r²SCAN+U predicts that Rb₂Fe₂O₅ (space group No. 129) (remark: the magnetic order is undecided) has a largest atomic moment of 3.60 μB, a magnetisation of 0.00 T, a size of the spin polarisation at Fermi level of 0.0 % and a lead of parallel spins over the best other order of -62.5 meV per magnetic atom. r²SCAN+D4 gives CO₂ (space group No. 164) a density of 1.16 g/cm³. Measurements on CO2 (dry ice, Pa-3) find a density of 1560 kg/m³, or 1.56 g/cm³. r²SCAN+D4 gives BiClF₈ (space group No. 13) a volume of 16 Å³ per atom. In experiments on BiClF8 (P-1), the volume is 15.43 Å³/atom (diffraction). LAK gives LiBaP (space group No. 187) a volume of 26 Å³ per atom. HSE predicts that PbGa₂Te₄ (space group No. 97) has a calculated band gap of 1.4 eV. HSEsol predicts that CsPbBr₃ (space group No. 59) has a calculated band gap of 4.2 eV. vdW-DF3-opt2 gives PdSeS (space group Pca21) a net moment of 0.0 μB per atom. r²SCAN gives Li₅Mn₂AgP₄ (space group No. 82) a net moment of 0.7 μB per atom. HSE gives ordered Cs₀.₅Li₀.₅MnSb (space group No. 107) an energy of formation of -0.5 eV per atom. r²SCAN+U predicts that Cr₂O₃F (space group No. 9) has a density of 4.75 g/cm³, an energy above competing phases of 11 meV/atom and a states at Fermi level of 0.23 per eV per atom. r²SCAN gives Li₄OsNbO₇ (space group No. 1) a density of 5.27 g/cm³, an energy above competing phases of 49 meV/atom and a cohesive energy of 5.29 eV/atom. r²SCAN gives ordered Zr₀.₅Ti₀.₅Se (space group No. 11) a shear modulus of 62 GPa and a Young's modulus of 151 GPa. r²SCAN+rVV10 predicts that Ba2PdO2I2 (space group I4/mmm) has an energy of formation of -1.9 eV per atom. GGA-PBEsol gives BaNiAs (space group No. 194) an energy of formation of -0.7 eV per atom. HSE gives ordered AuBr₀.₂Cl₀.₈ (space group No. 12) a calculated least direct gap of 2.93 eV. r²SCAN+D3 gives BaZn2BiAs (space group Pnma) a net moment of 0.0 μB per atom.